First-principles data

## ZnSnPAs in #24
HSE12 results
theoretical smallest direct gap: 1.430 eV

## Sr2PtAu in #38
PBEsol results
lowest optical phonon at the zone centre (negative if imaginary): 63.99 cm⁻¹

## Sr2MgPbS4 in #10
r²SCAN results
lowest optical phonon at the zone centre (negative if imaginary): 63.66 cm⁻¹
mean electronic relative permittivity: 5.640
long-wavelength refractive index (mean over directions): 2.375

## TaAs in #109, +4.5% [001]/[110] shear strain
LDA results
remark: without LO-TO splitting
highest zone-center phonon: 269 cm-1
experiment: TaAs (I41md): highest zone-centre phonon = 261 cm⁻¹ (at room temperature, by polarised Raman scattering, on a single crystal)

## SrCaO2 in #141, under uniaxial strain of +1.5% in the [110] direction
PBEsol results
energy relative to the unstrained cell: 1.659 meV/atom
uniaxial stress, positive in tension: 2.318 GPa

## BaAgInGa2 in #44
PBEsol results
resistivity at 300 K: 20 μΩ cm

## ScAl3 in R-3m
revTPSS results
volume: 17 Å³/atom

## Rb2Zn2OSe2 in #12, under uniaxial strain of +1% in the [100] direction
PBEsol results
volume: 24 Å³/atom

## Sb4Se2S in R-3m, at 1.5 GPa
HSE06+D3(BJ) results
theoretical band gap: 0.0 eV

## InGa2N3 in #44, (100) in-plane biaxial strain of +2%
r²SCAN results
theoretical band gap: 0.8 eV

## Fe5Ni in #123, +3% [001] uniaxial strain, lateral dimensions fixed
r²SCAN results
remark: not the ground state
theoretical band gap: 0.0 eV

## Be3CdSe4 in P-43m
PBEsol results
volume: 20 Å³/atom

## HfTiAu2 in #99, (001) in-plane biaxial strain of -1.5%
r²SCAN results
volume: 18 Å³/atom

## Z-phase NbCrN, +3% [100]/[001] shear strain
SevenNet-0 (machine-learned potential) results
energy relative to the unstrained cell: 1.452 meV/atom
shear stress: 1.413 GPa

## SrAgPdGe2 in I-4m2
r²SCAN+SOC results
density of states within about 0.2 eV of the Fermi level: 0.440 states/eV per atom

## InRh2NiC in P4/mmm
HISS results
theoretical band gap: 0.0 eV